Simulation summary

Within PET-OMat-S (machine-learned potential), WS3 in P4/ncc (remark: doubtful: it relaxed to a cell whose proportions differ from the given one's by over 8%) is found to have an energy relative to the P6/mmm structure of -205.5 meV/atom.
Hf3ZrO8 in No. 111 (+1% biaxial strain in the (001) plane, other dimensions held) was studied in PBE0@PBE, where its calculated smallest direct gap equals 7.078 eV.
NaAu2 in Fd-3m was studied in SevenNet-l3i5 (machine-learned potential), where its lowest optical phonon at the zone centre (negative if imaginary) equals 41.31 cm⁻¹.
Within SevenNet-0 (machine-learned potential), a nanosheet of CoCl2 is found to have a lowest optical phonon at the zone centre (negative if imaginary) of 139.5 cm⁻¹.
Bi2Ru2O7 pyrochlore (-1% biaxial strain in the (110) plane) was studied in DFT-r2SCAN, where its energy relative to the unstrained cell equals 3.097 meV/atom and its mean in-plane stress, positive in tension equals -3.784 GPa.
TiIr3O8 in No. 10 (+2% uniaxial strain along [001]) was studied in vdW-DF2, where its density of states within about 0.4 eV of the Fermi level equals 0.457 states/eV per atom, its energy relative to the unstrained cell equals 1.522 meV/atom and its uniaxial stress, positive in tension equals 2.047 GPa.
GeSi2N4 in No. 6 (-1.5% uniaxial strain along [010]) was studied in GFN1-xTB (tight binding), where its volume equals 11.7 Å³/atom.
In2Ga5As7 in R3m was studied in PET-OMAD-S (machine-learned potential), where its shear modulus (Hill average) equals 31.29 GPa, its Young's modulus (Hill average) equals 79.90 GPa, its elastic constant C11 equals 106.3 GPa, its elastic constant C12 equals 38.43 GPa, its elastic constant C13 equals 31.93 GPa and its elastic constant C33 equals 119.4 GPa.
Within PBE+D3(BJ), 1T-HfSe2 is found to have an energy of formation of -1.33 eV/atom.
Within PBE+D3(BJ), Na4SrSe2F2 in No. 123 is found to have an energy of formation of -1.77 eV/atom.
Within DFT-PBE, Cd3ZnSe2Te2 in No. 156 (-1.5% uniaxial strain along [0001]) is found to have a lowest optical phonon at the zone centre (negative if imaginary) of 22.81 cm⁻¹.
ZrTiS4 in No. 119 (+2% biaxial strain in the (110) plane) was studied in DFT-PBEsol, where its strain normal to the (110) plane equals -1.602 %.
Within DFT-PBE, Y2Ni2In in No. 127 is found to have an energy of formation of -0.51 eV/atom.
WS2 in No. 194 (-1.2% biaxial strain in the (0001) plane) was studied in MACE-MPA-0+D3(BJ) (machine-learned potential), where its energy relative to the unstrained cell equals 5.384 meV/atom and its mean in-plane stress, positive in tension equals -4.139 GPa.
When unstrained Sb (amorphous) is measured, the band gap is 0.1 eV. A7 Sb (-2.25% biaxial strain in the (10-10) plane) was studied in DFT (LDA), where its calculated band gap equals 0.00 eV.
Experimentally, HfO2 (phase not stated) at ambient pressure has a smallest direct gap of 5.9 eV. t-HfO2 (at 2 GPa) was studied in HSE06@PBE, where its calculated smallest direct gap equals 6.552 eV.
Experiment gives CuMnO2 (triclinic low-temperature crednerite (C-1 setting), P-1) at ambient pressure an ordered moment of 3.03 μB (for Mn, 4 K, neutron powder diffraction). CuMnO2 in No. 2 (at 1.5 GPa) was studied in DFT-PBE, where its largest spin moment on one atom equals 3.537 μB.
As measured, Zr2N2S (P63/mmc) has an optical gap of 2.9 eV (film, nanostructure, 99 nm, ellipsometry). beta-Zr2N2S (+0.75% shear strain between [1-100] and [11-20]) was studied in DFT (LDA), where its calculated band gap equals 0.53 eV.
In experiments on TiCo2Sn (AlCu2Mn type, Fm-3m) at ambient pressure, a = 6.06 Å (powder) and the density is 8.49 g/cm³ (X-ray density). Within DFT-PBE, Heusler TiCo2Sn in Fm-3m (at 1.5 GPa) is found to have a lattice constant a of 6.069 Å, a density of 8.451 g/cm³, a mean distance to the nearest neighbour of 2.628 Å, a shortest distance from Ti to its first shell of neighbours of 2.628 Å, a longest distance from Ti to its first shell of neighbours of 2.628 Å and a change in volume of -0.887 %.
Within DFT-PBE, WCr3O8 in No. 6 (-1.5% biaxial strain in the (001) plane) is found to have a longest distance from O to its first shell of neighbours of 2.104 Å and a strain normal to the (001) plane of 1.149 %.
Ru in No. 225 was studied in DFT (LDA), where its density of states within about 0.2 eV of the Fermi level equals 1.045 states/eV per atom and its mean Fermi velocity equals 6.985 10⁵ m/s.
Within PBE+D3(BJ), BiSbTe3 in No. 12 is found to have a volume of 31.7 Å³/atom.
Within DFT-r2SCAN, Te in Pm-3m is found to have a density of states within about 0.2 eV of the Fermi level of 0.546 states/eV per atom and a mean Fermi velocity of 16.10 10⁵ m/s.
Within DFT-PBE, Sr2TiSnO6 in No. 38 is found to have a density of 5.506 g/cm³, a mean distance to the nearest neighbour of 2.089 Å, a lattice constant a of 7.985 Å, a lattice constant b of 5.728 Å, a lattice constant c of 5.773 Å and a mean distance from the Sn site to its 6 nearest neighbours of 2.047 Å.
Within DFT-PBE, HfTiSSe3 in P3m1 (on the lattice of HfZrSSe3) is found to have a calculated band gap of 0.16 eV.
Within DFT (LDA), WTaS4 in No. 187 is found to have a volume of 17.8 Å³/atom.
hexagonal Li3P was studied in DFT-PBE, where its lowest optical phonon at the zone centre (negative if imaginary) equals 127.0 cm⁻¹, its mean electronic relative permittivity equals 6.873, its long-wavelength refractive index (mean over directions) equals 2.622 and its birefringence (extraordinary less ordinary index) equals 0.036.
Within DFT (LDA), Hf2ZrNbO8 in No. 25 (+1.6% biaxial strain in the (001) plane, other dimensions held) (remark: doubtful) is found to have a density of states within about 0.4 eV of the Fermi level of 0.300 states/eV per atom.
Cd3Zn3S5Se in No. 25 was studied in DFT-r2SCAN (remark: doubtful: it includes the strain energy of another functional's geometry), where its energy of formation equals -0.66 eV/atom.
Within MS2, galena (PbS) (+2.25% biaxial strain in the (001) plane) is found to have a lowest optical phonon at the zone centre (negative if imaginary) of -42.78 cm⁻¹.
ScAlN2 in No. 123 (+1.6% biaxial strain in the (110) plane, other dimensions held) was studied in DFT-r2SCAN, where its lowest optical phonon at the zone centre (negative if imaginary) equals -75.79 cm⁻¹.
In experiments on C (Fd-3m), the smallest direct gap is 7.3 eV (ultraviolet reflectance with Kramers-Kronig analysis). Within DFT-r2SCAN, diamond (C) is found to have a calculated smallest direct gap of 5.878 eV.